{"compound": "Pt₃Mn₄", "space_group": "R3, No. 146", "method": "hybrid DFT (HSE06)", "remark": "not the ground state", "density of states within about 0.2 eV of the Fermi level [states/eV per atom]": 0.397, "spin polarisation near the Fermi level [%]": -29.09, "largest spin moment on one atom [μB]": 4.405}
{"compound": "AuNiSn", "space_group": "P6̄2m, No. 189", "system": "biaxial ε∥ = +1.6%, (112̄0) plane", "method": "DFT (r2SCAN)", "density of states within about 0.2 eV of the Fermi level [states/eV per atom]": 0.547, "mean in-plane stress, positive in tension [GPa]": 0.531}
{"compound": "Al₄Ni₃Ag", "space_group": "P4̄m2, No. 115", "system": "+1.6% uniaxial strain parallel to [001]", "method": "DFT (PBEsol)", "density of states within about 0.2 eV of the Fermi level [states/eV per atom]": 0.328, "energy relative to the unstrained cell [meV/atom]": 1.624, "uniaxial stress, positive in tension [GPa]": 2.529}
{"compound": "PtZn₇", "space_group": "Fm3̄m, No. 225", "system": "biaxial ε∥ = +1.5%, (110) plane", "method": "DFT (PBEsol)", "density of states within about 0.2 eV of the Fermi level [states/eV per atom]": 0.241}
{"compound": "IrGeTe₄", "space_group": "P2/m, No. 10", "method": "DFT-LDA", "density of states within about 0.2 eV of the Fermi level [states/eV per atom]": 0.401}
{"compound": "SrAg₂Sn₃", "space_group": "P6/mmm, No. 191", "system": "keeping the SrAg₂Al₃ lattice", "method": "DFT (r2SCAN)", "density of states within about 0.2 eV of the Fermi level [states/eV per atom]": 0.303}
{"compound": "Au3Cu4Si", "space_group": "P4/mmm", "system": "at 3 GPa", "method": "DFT (r2SCAN)", "density of states within about 0.2 eV of the Fermi level [states/eV per atom]": 0.280}
{"compound": "Ca2Pd3AgGa4", "space_group": "P-4m2", "method": "optB88-vdW", "density of states within about 0.2 eV of the Fermi level [states/eV per atom]": 0.513}
{"compound": "B2 TiRu", "space_group": "Pm3̄m, No. 221", "method": "DFT (PBEsol)", "density of states within about 0.2 eV of the Fermi level [states/eV per atom]": 0.253, "mean Fermi velocity [10⁵ m/s]": 7.354}
{"compound": "Co2B", "space_group": "I4/mcm", "system": "-1% uniaxial strain along [110]", "experiment": "unstrained Co2B (I4/mcm): ordered moment 0.81 μB (single crystal, for Co, magnetometry)", "method": "hybrid DFT (HSE06)", "remark": "doubtful: the cell isn't fully relaxed", "density of states within about 0.2 eV of the Fermi level [states/eV per atom]": 0.185, "spin polarisation near the Fermi level [%]": -22.11, "largest spin moment on one atom [μB]": 1.677, "energy relative to the unstrained cell [meV/atom]": 0.949, "uniaxial stress, positive in tension [GPa]": -4.117}
{"compound": "Cd₃SbBr₃", "space_group": "Pm3̄m, No. 221", "system": "under biaxial strain of -3.6% in the (111) plane, other dimensions fixed", "method": "DFT (r2SCAN)", "density of states within about 0.2 eV of the Fermi level [states/eV per atom]": 0.114, "energy relative to the unstrained cell [meV/atom]": 27.52, "mean in-plane stress, positive in tension [GPa]": -4.404}
{"compound": "Pd₄AuCuSn₂", "space_group": "Pmmm, No. 47", "system": "under biaxial strain of -4.5% in the (001) plane, other dimensions fixed", "method": "DFT-LDA", "density of states within about 0.2 eV of the Fermi level [states/eV per atom]": 0.528, "energy relative to the unstrained cell [meV/atom]": 86.85, "mean in-plane stress, positive in tension [GPa]": -23.02}
{"compound": "Ca₃TaO₆", "space_group": "C2/m, No. 12", "system": "biaxial ε∥ = +4.5%, (100) plane", "method": "rSCAN", "density of states within about 0.2 eV of the Fermi level [states/eV per atom]": 0.876}
{"compound": "Zn₂PbAs₃", "space_group": "Cm, No. 8", "method": "rSCAN", "density of states within about 0.2 eV of the Fermi level [states/eV per atom]": 0.388}
{"compound": "Ce2Pt4ZnSn3", "space_group": "P-4m2", "system": "-2.25% biaxial strain in the (110) plane", "method": "hybrid DFT (HSE06)", "density of states within about 0.2 eV of the Fermi level [states/eV per atom]": 0.410, "spin polarisation near the Fermi level [%]": 3.17, "largest spin moment on one atom [μB]": 0.996}
{"compound": "Ru₂CuNiAl₄", "space_group": "P4mm, No. 99", "method": "DFT (r2SCAN)", "density of states within about 0.2 eV of the Fermi level [states/eV per atom]": 0.482, "shear modulus (Hill average) [GPa]": 76.24, "Young's modulus (Hill average) [GPa]": 200.5, "elastic constant C11 [GPa]": 265.9, "elastic constant C12 [GPa]": 107.6, "elastic constant C13 [GPa]": 166.3}
{"compound": "La₂PdAl", "space_group": "P4/mmm, No. 123", "method": "DFT (PBEsol)", "density of states within about 0.2 eV of the Fermi level [states/eV per atom]": 0.869, "mean Fermi velocity [10⁵ m/s]": 4.212}
{"compound": "YScGe", "space_group": "I4/mmm, No. 139", "method": "DFT (PBEsol)", "density of states within about 0.2 eV of the Fermi level [states/eV per atom]": 1.286}
{"compound": "LiTiPb2O6", "space_group": "R3", "method": "DFT (r2SCAN)", "density of states within about 0.2 eV of the Fermi level [states/eV per atom]": 0.274}
{"compound": "MoReS2Te2", "space_group": "P-6m2", "method": "rev-vdW-DF2", "density of states within about 0.2 eV of the Fermi level [states/eV per atom]": 0.332}
{"compound": "BaAg₂TlSe₄", "space_group": "I4̄2m, No. 121", "method": "r²SCAN+SOC", "density of states within about 0.2 eV of the Fermi level [states/eV per atom]": 0.265}
{"compound": "Ta4TiCrFe2", "space_group": "P4/mmm", "method": "DFT (PBEsol)", "density of states within about 0.2 eV of the Fermi level [states/eV per atom]": 0.587, "spin polarisation near the Fermi level [%]": 11.23, "largest spin moment on one atom [μB]": 0.555, "orbital moment of the most magnetic element [μB]": 0.015}
{"compound": "Rh₃Ni₅", "space_group": "I4̄m2, No. 119", "method": "TM", "density of states within about 0.2 eV of the Fermi level [states/eV per atom]": 1.481, "spin polarisation near the Fermi level [%]": -29.46, "largest spin moment on one atom [μB]": 0.730}
{"compound": "Pt₄Zn₃Al", "space_group": "I4/mmm, No. 139", "method": "hybrid DFT (HSE06)", "density of states within about 0.2 eV of the Fermi level [states/eV per atom]": 0.182, "shear modulus (Hill average) [GPa]": 81.96, "Young's modulus (Hill average) [GPa]": 215.2, "elastic constant C11 [GPa]": 288.5, "elastic constant C12 [GPa]": 158.0, "elastic constant C13 [GPa]": 142.7}
{"compound": "TaW₂C", "space_group": "Cmmm, No. 65", "method": "DFT-LDA", "density of states within about 0.2 eV of the Fermi level [states/eV per atom]": 0.634, "mean Fermi velocity [10⁵ m/s]": 3.529}
{"compound": "BaSrCaLaTe₄", "space_group": "P2/m, No. 10", "method": "DFT (r2SCAN)", "density of states within about 0.2 eV of the Fermi level [states/eV per atom]": 0.342, "shear modulus (Hill average) [GPa]": 23.16, "Young's modulus (Hill average) [GPa]": 58.21, "Poisson's ratio (Hill average)": 0.257, "longitudinal speed of sound in a polycrystal [km/s]": 3.694, "transverse speed of sound in a polycrystal [km/s]": 2.113}
{"compound": "Heusler TiCu₂Al", "system": "biaxial ε∥ = +2.4%, (111) plane", "method": "hybrid DFT (HSE06)", "density of states within about 0.2 eV of the Fermi level [states/eV per atom]": 0.326, "mean Fermi velocity [10⁵ m/s]": 6.802}
{"compound": "CoGe2", "space_group": "C2/m", "system": "+3% biaxial strain in the (001) plane", "method": "DFT (PBEsol)", "density of states within about 0.2 eV of the Fermi level [states/eV per atom]": 0.552, "energy relative to the unstrained cell [meV/atom]": 17.15, "mean in-plane stress, positive in tension [GPa]": 6.096}
{"compound": "Sn2ZrS4Te2", "space_group": "P-3m1", "method": "WC", "density of states within about 0.2 eV of the Fermi level [states/eV per atom]": 0.295}
{"compound": "LuLiSn₂", "space_group": "P4/nmm, No. 129", "system": "keeping the LuZnSn₂ lattice", "method": "WC", "density of states within about 0.2 eV of the Fermi level [states/eV per atom]": 0.490}
{"compound": "Au₈Li", "space_group": "I4/mmm, No. 139", "system": "keeping the Pt₈Li lattice", "method": "r²SCAN+rVV10", "density of states within about 0.2 eV of the Fermi level [states/eV per atom]": 0.229}
{"compound": "FeB-type manganese monoboride", "system": "biaxial ε∥ = +1.5%, (010) plane", "method": "r²SCAN-L", "density of states within about 0.2 eV of the Fermi level [states/eV per atom]": 0.339, "spin polarisation near the Fermi level [%]": 17.29, "largest spin moment on one atom [μB]": 2.181}